Computed values

When CaIn2SnO6 (R3, #146) is calculated with DFT-r2SCAN, the vibrational Helmholtz free energy at 50 K is 62 meV per atom, the vibrational Helmholtz free energy at 100 K is 61 meV per atom, the vibrational Helmholtz free energy at 200 K is 52 meV per atom, the vibrational Helmholtz free energy at 298 K is 35 meV per atom, the vibrational Helmholtz free energy at 600 K is -53 meV per atom and the vibrational Helmholtz free energy at 1000 K is -226 meV per atom.
We ran HSE06+SOC on electrons in Ca2VN3 (C2/c) and found that its S (900 K, doping 1e+18 cm⁻³) is -760 μV/K, its S (900 K, doping 1e+19 cm⁻³) is -561 μV/K, its S (900 K, doping 1e+20 cm⁻³) is -363 μV/K and its S (900 K, doping 1e+21 cm⁻³) is -169 μV/K.
We ran r²SCAN+rVV10 on ZnInGaTe2Se2 (P1, #1) (for T = 300 K) and found that its cubic anharmonic force as a percentage of the harmonic force at classical thermal displacements is 19, its percent of heat-carrying phonon scattering due to four-phonon processes is 9 and its Wigner coherence term as a percentage of total κL is 1.
We ran r²SCAN+rVV10 on lead monoxide (Pmn21, #31) (for T = 300 K) and found that its median MFP of heat-carrying phonons is 12 nm, its median group velocity vg of the heat carriers is 1.8 km/s and its median lifetime of heat-carrying phonons is 6.9 ps.
When zinc tetracyanoborate (P-3m1, #164) is calculated with r²SCAN and r²SCAN+rVV10, the ε(0) is 3.7.
We ran r²SCAN+rVV10 and r²SCAN on Se2F (P1, #1) and found that its strongest IR peak position is 409 cm⁻¹, its infrared intensity IIR of the strongest IR-active phonon is 435 km/mol, its IR intensity summed over all modes is 744 km/mol and its maximum polar-mode LO frequency ωLO is 491 cm⁻¹.
When mobile holes (h⁺) in TiRhAs (F-43m, #216) is calculated with HSE06+SOC, the maximum power factor divided by relaxation time at room temperature is 16 ×10¹⁰ W/(m K² s), the maximum power factor divided by relaxation time at 600 K is 47 ×10¹⁰ W/(m K² s) and the maximum power factor divided by relaxation time at 900 K is 86 ×10¹⁰ W/(m K² s).
When indium tantalate (Pnc2, #30) (for T = 600 K) is calculated with DFT-r2SCAN, the ω at 50% κph accumulation is 64 cm⁻¹ and the ω at 90% κph accumulation is 191 cm⁻¹.
We ran r²SCAN+SOC on mobile electrons in AgC3N2H6S (P-1, #2) and found that its maximum power factor divided by relaxation time at room temperature is 5.4 ×10¹⁰ W/(m K² s), its maximum power factor divided by relaxation time at 600 K is 12 ×10¹⁰ W/(m K² s) and its maximum power factor divided by relaxation time at 900 K is 17 ×10¹⁰ W/(m K² s).
We ran DFT-r2SCAN on CaPtTeO6 (P312, #149) and found that its Raman shift of the strongest line is 678 cm⁻¹, its area percentage of the strongest Raman peak is 62, its Raman efficiency dS/dΩ of the most intense line is 590 ×10⁻⁹ per cm per sr, its Raman scattering efficiency integrated over the whole spectrum is 960 ×10⁻⁹ per cm per sr and its directionally averaged high-frequency permittivity is 4.25.
When La2SiO4Te (Pbcm, #57) is calculated with DFT-r2SCAN, the average on-site harmonic force constant for lanthanum is 150 N/m, the average on-site harmonic force constant for silicon is 687 N/m, the average on-site harmonic force constant for oxygen is 246 N/m and the average on-site harmonic force constant for tellurium is 87 N/m.
When electrons in Zn2Ta2O7 (C2/c) is calculated with HSE06+SOC, the S (600 K, doping 1e+18 cm⁻³) is -669 μV/K, the S (600 K, doping 1e+19 cm⁻³) is -471 μV/K, the S (600 K, doping 1e+20 cm⁻³) is -275 μV/K and the S (600 K, doping 1e+21 cm⁻³) is -97 μV/K.
We ran DFT-r2SCAN on parafransoletite (Ca3Be2(HPO4)2(PO4)2·4H2O) and found that its strongest IR peak position is 3124 cm⁻¹, its infrared intensity IIR of the strongest IR-active phonon is 4266 km/mol, its IR intensity summed over all modes is 33644 km/mol and its maximum polar-mode LO frequency ωLO is 3514 cm⁻¹.
We ran DFT-r2SCAN on ferroelectric barium monoaluminate and found that its largest component of the Pockels tensor is 0.83 pm/V, its maximum n³r is 4.03 pm/V and its largest electro-optic n³r normalised to the permittivity along the field is 0.37 pm/V.
We ran DFT-r2SCAN on PtBe5 (F-43m, #216) (for T = 600 K) and found that its phononic part of the thermal conductivity is 9.1 W/mK, its isotopically pure lattice thermal conductivity is 9.1 W/mK, its lattice thermal conductivity κL for 100 nm grains is 7.0 W/mK, its phonon thermal diffusivity Dph is 2.2 mm²/s, its isochoric heat capacity Cv is 4.19 MJ/(m³ K) and its heat-capacity-weighted anharmonic linewidth (% of frequency) is 1.8.
We ran r²SCAN and r²SCAN+rVV10 on As2Te2S (R-3m, #166) and found that its high-frequency dielectric constant ε∞ is 28.9, its ionic part of the relative permittivity is 188, its refr. index is 5.38, its birefringence Δn is 2.009, its R (below Eg) is 0.471 and its electronic dipole polarizability is 27.6 Å³ per formula unit.
When auric oxide (Fdd2, #43) (for T = 600 K) is calculated with DFT-r2SCAN, the cubic anharmonic force as a percentage of the harmonic force at classical thermal displacements is 19, the percent of heat-carrying phonon scattering due to four-phonon processes is 10 and the Wigner coherence term as a percentage of total κL is 2.
We ran r²SCAN+SOC on electrons in La2Mo2O9 (P1) (remark: The electrons are so heavy that they may hop rather than move in bands, which the calculation assumes) and found that its S (600 K, doping 1e+18 cm⁻³) is -740 μV/K, its S (600 K, doping 1e+19 cm⁻³) is -541 μV/K, its S (600 K, doping 1e+20 cm⁻³) is -342 μV/K and its S (600 K, doping 1e+21 cm⁻³) is -138 μV/K.
As measured, Fe (Im-3m) has a volume of 11.78 Å³/atom (diffraction), a density of 7.87 g/cm³ (α) and a bulk modulus of 170 GPa (α). When bcc Fe (Im-3m) is calculated with DFT-r2SCAN, the zero-point volume expansion is 0.58 % of volume, the average atomic volume at room temperature is 11.92 Å³ per atom, the density at room temperature is 7.78 g/cm³, the static bulk modulus is 176 GPa, the bulk modulus of elasticity at 0 K is 172 GPa and the bulk modulus of elasticity at room temperature is 168 GPa.
We ran DFT-r2SCAN on SrZn2O3 (Immm) (at 300 K) and found that its ω at 50% κph accumulation is 69 cm⁻¹ and its ω at 90% κph accumulation is 251 cm⁻¹.
We ran DFT-r2SCAN on K2Cu2GeS4 (P2/c) and found that its K a-axis RMS displacement at 298 K is 0.160 Å, its RMS atomic displacement (K, b axis, 298 K) is 0.142 Å, its r.m.s. amplitude of thermal vibration of K along the c-axis at T = 298 K is 0.160 Å, its Cu a-axis RMS displacement at 298 K is 0.176 Å, its RMS atomic displacement (Cu, b axis, 298 K) is 0.147 Å and its r.m.s. amplitude of thermal vibration of Cu along the c-axis at T = 298 K is 0.137 Å.
When DyNiSb (F-43m) is calculated with DFT-r2SCAN, the largest component of the Pockels tensor is 2.50 pm/V, the maximum n³r is 172 pm/V, the largest electro-optic n³r normalised to the permittivity along the field is 8.71 pm/V and the refr. index is 4.099.
We ran r²SCAN+rVV10 on K4BeAs2 (R-3m) and found that its vibrational Helmholtz free energy at 50 K is 28 meV per atom, its vibrational Helmholtz free energy at 100 K is 21 meV per atom, its vibrational Helmholtz free energy at 200 K is -5 meV per atom, its vibrational Helmholtz free energy at 298 K is -42 meV per atom, its vibrational Helmholtz free energy at 600 K is -198 meV per atom and its vibrational Helmholtz free energy at 1000 K is -463 meV per atom.
We ran DFT-r2SCAN on K2Sm2IrO7 (R-3c, #167) (for T = 300 K) and found that its phononic part of the thermal conductivity is 2.8 W/mK, its isotopically pure lattice thermal conductivity is 2.8 W/mK, its lattice thermal conductivity κL for 100 nm grains is 2.0 W/mK, its phonon thermal diffusivity Dph is 1.2 mm²/s, its isochoric heat capacity Cv is 2.35 MJ/(m³ K) and its heat-capacity-weighted anharmonic linewidth (% of frequency) is 3.4.